DFT results

At the HSE06 level, a ZrTiO₄(100) slab (Pmn2₁, no. 31) (5.8 Å film) shows a computed smallest direct gap of 5.760 eV. In the lab, bulk ZrTiO4 (alloy, Pbcn) shows a band gap of 3.65 eV (diffuse reflectance at room temperature).

According to PBE, a Bi-for-Ta substitution (Bi_Ta) (site 2 of 2) in TaWN₂ (Pmm2, no. 25) (1 in 6) has a substitution energy of 5.96 eV.